Calculated properties

Calculations on germanium on the phosphorus site in In3PAs2 [Pmm2] (1 in 4) with SevenNet-0+D3(BJ) (machine-learned potential) yield a substitution energy of 0.67 eV.

Calculations on a (010)-oriented PdCdO3 surface [Cc] (7.1 Å film) with DFT-PBEsol yield a mean distance to the nearest neighbour of 1.958 Å, a distance between the film's outermost nuclei of 5.202 Å and a shortest distance between two atoms of 1.908 Å.

With DFT-PBEsol, we obtain for a (11-20)-oriented MgZn2S3 surface [P3m1] (7.7 Å film) a mean distance to the nearest neighbour of 2.291 Å, a distance between the film's outermost nuclei of 6.307 Å and a shortest distance between two atoms of 2.245 Å.

Calculations on Au substituting for Cu (5-fold site) in SrCu2Sb2 [P4/nmm] (25% Au) with DFT-r2SCAN yield a density of states within about 0.4 eV of the Fermi level of 0.265 states/eV per atom.

Calculations on a sheet of Sc2Ge2S5 [P-3m1] (1 layer) with DFT-HSE06 yield a theoretical smallest direct gap of 1.492 eV.

With DFT-PBE, we obtain for H substituting for N (site 4 of 4) in Ti3Mo5N8 [Pmm2] (12.5% H) a density of states within about 0.4 eV of the Fermi level of 0.414 states/eV per atom.

Calculations on a 2D form of HfSn2SSe5 [Cm] (2 layers) with r2SCAN+D3(BJ) yield a mean distance to the nearest neighbour of 2.650 Å, a height between the outermost atoms of 9.459 Å and a mean spacing of the layers of 6.236 Å.

Calculations on a (001)-oriented HfTiSi surface [Cmcm] (4.3 Å film) with DFT-PBE yield a theoretical band gap of 0.00 eV.

Calculations on Au substituting for Ag in Ag [Fm-3m] (1 in 27) with DFT-PBEsol (remark: doubtful: the k-mesh, or the interpolation on it, may be too coarse) yield a density of states within about 0.4 eV of the Fermi level of 0.305 states/eV per atom.

Calculations on a 2D form of W2SSe3 [C2/m] (2 layers) with r2SCAN+D3(BJ) yield a mean distance to the nearest neighbour of 2.468 Å, a height between the outermost atoms of 9.808 Å and a mean spacing of the layers of 6.462 Å.

Calculations on the (10-10) surface of Hf2S [P63/mmc] (11.7 Å film) with DFT-PBE yield a surface energy of 2.03 J/m2.

With DFT (LDA), we obtain for a sheet of BiSbS3 [P21/m] (1 layer) (remark: doubtful) a hole mass (harmonic mean over directions) of 0.776 m_e.

With DFT-PBEsol, we obtain for a (11-20)-oriented In2PSb surface [R-3m] (3.9 Å film) a surface energy of 0.51 J/m2.

With DFT-r2SCAN, we obtain for a (100)-oriented Al3In surface [I4/mmm] (6.3 Å film) a work function of 4.49 eV.

Calculations on arsenic on the selenium site (next to 3 Sb) in a sheet of GeSb2Se4 (under +2.4% of biaxial strain in its plane, 25% As) with DFT-HSE06 yield a theoretical gap between filled and empty levels of 0.000 eV.

Calculations on a sheet of NbSe2 [P63/mmc] (2 layers) with DFT-r2SCAN yield a density of states within about 0.2 eV of the Fermi level of 0.726 states/eV per atom.

Calculations on a (110)-oriented MgZn4O5 surface [I4/mmm] (4.3 Å film) with DFT-r2SCAN yield a theoretical band gap of 1.62 eV. Experiment gives Mg0.2Zn0.8O (wurtzite, P63mc) a band gap of 3.58 eV (film, 300 K, UV-Vis transmittance and reflectance).

Calculations on Sb8Te5S7 [Pm] with r2SCAN+rVV10 (remark: doubtful: it includes the strain energy of another functional's geometry) yield a formation energy of -0.22 eV/atom.

With DFT-r2SCAN, we obtain for a neutral titanium-site vacancy (next to 3 C and 3 N) in Ti4CN3 [R-3m] (32-atom cell) a density of states within about 0.4 eV of the Fermi level of 0.299 states/eV per atom.

Calculations on a (101)-oriented cupric oxide surface [P4_2/mmc] (5.0 Å film) with MACE-MPA-0 (machine-learned potential) yield a surface energy of 0.41 J/m2.

Calculations on the (110) surface of AlN [Fm-3m] (7.2 Å film) with PBE+D4 yield an ionization energy of 4.63 eV. Experiment gives AlN (P63mc) an ionisation energy of 9.5 eV (air-exposed epitaxial film, unchanged after sputter and anneal, synchrotron ARUPS).

With SCAN, we obtain for InGaAlSbAs2 [C2] (remark: doubtful: it includes the strain energy of another functional's geometry) an energy of mixing from InGaAlSb3 and InGaAlAs3 in the Imm2 structure of 13.54 meV/atom.

With DFT-PBEsol, we obtain for LaAuSb2 [P4/nmm] a theoretical band gap of 0.00 eV. In the lab, LaAuSb2 (P4/nmm) shows a band gap of 0 eV (a metal, no gap).

Calculations on bismuth on the sulfur site (next to 3 Ti) in TiSnS4 [P-3m1] (under -1.2% of biaxial strain in the (0001) plane, 1 in 16) with DFT-PBE (remark: doubtful: it includes the strain energy of another functional's geometry) yield a substitution energy of 2.09 eV.

Calculations on neutral antimony on the tellurium site (site 2 of 5) in GST [Cm] (36-atom cell) with DFT-PBE yield a mean outward shift of the defect site's first shell of neighbours of -0.038 Å and a largest shift of a host atom of 0.087 Å.

With PBE+D3(BJ), we obtain for a neutral selenium-site vacancy (3-fold site) in Sb4Se3Te3 [P-1] (30-atom cell, from the pure elements) a formation energy of 1.65 eV.

Calculations on a (001)-oriented anatase hafnium oxide surface (10.6 Å film) with DFT-PBE yield a theoretical smallest direct gap of 3.783 eV. In the lab, bulk HfO2 (monoclinic, P21/c) shows a smallest direct gap of 5.61 eV (powder, 300 K, diffuse reflectance).

With DFT-PBEsol, we obtain for VNbC2 [P-6m2] (remark: without LO-TO splitting) a highest zone-center phonon frequency of 681 cm-1.

Calculations on Al2PAs [R3m] with DFT-PBEsol yield a lattice constant a of 3.945 Å and a lattice constant c of 19.33 Å.

Calculations on a (001)-oriented SOD-magnesium oxide surface (6.6 Å film) with DFT-PBE yield an electron affinity of 3.85 eV. Experiment gives MgO (Fm-3m) an electron affinity of 1 eV.

With DFT (LDA), we obtain for a (110)-oriented indium antimonide surface (11.6 Å film) (remark: doubtful: it includes the strain energy of another functional's geometry) a surface energy of 0.55 J/m2.

Calculations on Al5P3As2 [Imm2] with HSEsol yield a theoretical band gap of 2.09 eV.